CaC6 (R-3m): calculated and measured properties

Debye temperature
- calculated, DFT-r2SCAN: 1000 K
- expt.: 598 K (calorimetric, relaxation calorimetry)

Lattice constant a
- calculated, DFT-r2SCAN: 4.329 Å
- expt.: 4.324 Å (polycrystal, X-ray diffraction)
- expt.: 4.33 Å (powder X-ray diffraction)

Highest zone-center phonon (calculated without LO-TO splitting)
- calculated, DFT-r2SCAN: 1463 cm⁻¹
- expt.: 1510 cm⁻¹ (stage-1 graphite intercalation compound, 300 K, micro-Raman)
- expt.: 1511 cm⁻¹ (stage-1 graphite intercalation compound, Raman scattering)
- expt.: 1525 cm⁻¹ (5 K, Raman)

Bulk modulus
- calculated, DFT-r2SCAN: 170 GPa
- calculated, r2SCAN+rVV10: 173 GPa
- expt.: 119 GPa (rhombohedral, 300 K, synchrotron x-ray diffraction in diamond-anvil cell)

Superconducting temperature
- calculated, isotropic Eliashberg theory in r2SCAN: 13 K
- calculated, isotropic Eliashberg theory in PBEsol: 10.3 K
- calculated, DFT-r2SCAN: 13 K
- calculated, anisotropic Eliashberg theory in r2SCAN: 14.6 K
- calculated, anisotropic Eliashberg theory in PBEsol: 11.7 K
- calculated, r2SCAN, by Allen and Dynes formula: 17 K
- calculated, r2SCAN, by McMillan's formula: 16 K
- expt.: 11.5 K
- expt.: 11.6 K (onset, SQUID magnetometry)
- expt.: 12 K (graphite intercalation compound)
- expt.: 11.3 K (first stage)

Resistivity at 300 K
- calculated, DFT-r2SCAN: 18 μΩ cm
- calculated, DFT-PBEsol: 18.55 μΩ cm
- expt.: 46 μΩ cm (in the basal plane, 300 K, dc four-probe)